Calculated properties

With DFT-HSE06, we obtain for Ba2Cd2Cu4ZnHg in C222 a B0 of 43 GPa. With DFT-HSE06, we obtain for Hg4C4PN7 in P1 a hole conductivity effective mass (directional harmonic mean) of 0.975 m_0. With r²SCAN+SOC, we obtain for Hf2Si2SeS in P4mm a volume per atom of 17.4 Å3/atom. Calculations on Al2Si2S5O in Cm with HISS (remark: doubtful) yield an electron effective mass of 0.42 m_0. With DFT-HSE06, we obtain for Na2YBiTe2Se2 in P2/m a D_calc of 5.309 g/cm³, a mean nearest-neighbour (NN) spacing of 3.010 Å, a unit-cell edge length a of 7.494 Å, a b lattice parameter of 4.289 Å, a lattice parameter c of 7.760 Å and a β angle of the conventional unit cell of 108.3 deg. With PET-OMat-S (machine-learned potential), we obtain for La2P in Pnnm a B0 of 42 GPa. With PET-OMat-S (machine-learned potential), we obtain for ZrTiBSe in R3m an E_form of -0.95 eV atom⁻¹. With TM, we obtain for Ba3AlO in Pm-3m (fixed Ca3AlO cell) a DOS near EF (about ±0.2 eV) of 0.766 states/eV per atom. With HISS, we obtain for Mg3ZnS2SeTe in Pm (remark: doubtful: it includes the strain energy of another functional's geometry) a formation energy referenced to the Pm phases of Zn4S2SeTe and Mg4S2SeTe of -20.81 meV per atom. Calculations on Ga2AlAsSeS2 in Cm with DFT-HSE06 yield a calculated band gap of 1.16 eV. With DFT-HSE06, we obtain for SrCaC4N4S4 in C2 a lowest optical-branch frequency at the BZ center (negative for an imaginary mode) of 58.18 cm-1. Calculations on Cs2Sb2SeTe3 in P1 with DFT-r2SCAN yield a lowest optical-branch frequency at the BZ center (negative for an imaginary mode) of 21.18 cm-1, a mean electronic dielectric constant ε∞ of 5.905 and a polarization-averaged long-wavelength refractive index of 2.430. With DFT (LDA), we obtain for SF6 in Im-3m (at 8 GPa) a volume per atom of 10.5 Å3/atom. When SF6 (C2/m) at ambient pressure is measured, the volume is 12.64 Å³/atom (diffraction). With DFT-HSE06, we obtain for luzonite-type In0.25Ga0.75N (under uniaxial strain of +2% in the [110] direction) a calculated smallest valence-to-conduction band gap at the same k-point of 2.034 eV. In experiments on In0.25Ga0.75N (alloy, wurtzite, P63mc), the band gap is 2.71 eV (film, spectroscopic ellipsometry). Calculations on La2YSn in P4/mmm with DFT-HSE06 yield a calculated band gap of 0.00 eV. With r²SCAN+D3(BJ)-ATM, we obtain for LuInTa2O8 in Cm a mean electronic dielectric constant ε∞ of 3.888 and a polarization-averaged long-wavelength refractive index of 1.972. Calculations on Ag3Tl2BiO6 in C2/m ((100) biaxial strain, ε = +0.8%) with DFT-HSE06 yield a unit-cell edge length a of 6.047 Å, a b lattice parameter of 10.60 Å, a lattice parameter c of 6.721 Å, a D_calc of 8.444 g/cm³, a mean nearest-neighbour (NN) spacing of 2.136 Å and a distance from thallium to the closest atom in its first coordination shell of 2.278 Å. With DFT-r2SCAN, we obtain for Na2Tl2Se5S in Cm (remark: doubtful: it relaxed to a cell whose proportions differ from the given one's by over 8%) a B0 of 19 GPa. Calculations on HfTa2S4Se2 in P-3m1 with DFT-r2SCAN (remark: doubtful: it includes the strain energy of another functional's geometry) yield an E_form of -1.28 eV atom⁻¹. With r²SCAN0, we obtain for CaGeTe2 in R-3m (under 1 GPa) a calculated band gap of 2.80 eV. Calculations on Mo2AuC in R-3m with DFT-HSE06 yield a volume per atom of 13.8 Å3/atom. Calculations on ScIn2AlN4 in C2/m with DFT-r2SCAN yield a static relative permittivity of 41.4. Calculations on Cd3Be3S2Se4 in P3m1 with r²SCAN+D3(BJ)-ATM (remark: without LO-TO splitting) yield a top zone-centre optical mode of 606 cm-1. With PBEsol+D3, we obtain for BiAlF6 in R-3 (at 16 GPa) a lowest optical-branch frequency at the BZ center (negative for an imaginary mode) of 65.09 cm-1. Calculations on CuAgHgSnSe4 in I-4 with DFT (LDA) yield an E_form of -0.22 eV atom⁻¹. Calculations on CdAl4As4S in R3m ((10-10) biaxial strain, ε = -0.5%) with DFT-r2SCAN yield a lowest optical-branch frequency at the BZ center (negative for an imaginary mode) of 41.00 cm-1. With DFT-HSE06, we obtain for CsMgAgS2 in Cmme ((010) biaxial strain, ε = -1.5%) a calculated band gap of 3.34 eV. Calculations on YPtSn in P63mc with DFT-HSE06 yield a volume per atom of 22.0 Å3/atom. With DFT-PBEsol, we obtain for InB4NAs4 in R3m a calculated smallest valence-to-conduction band gap at the same k-point of 0.228 eV. With DFT (LDA), we obtain for Rb2KTeH in P4/mmm a volume per atom of 30.4 Å3/atom. With SCAN+rVV10, we obtain for KCdI2Br in P4/mmm an E_form of -1.27 eV atom⁻¹. Calculations on LaGd2In in P4/mmm with DFT-PBEsol (remark: not the ground state; without LO-TO splitting) yield a top zone-centre optical mode of 125 cm-1.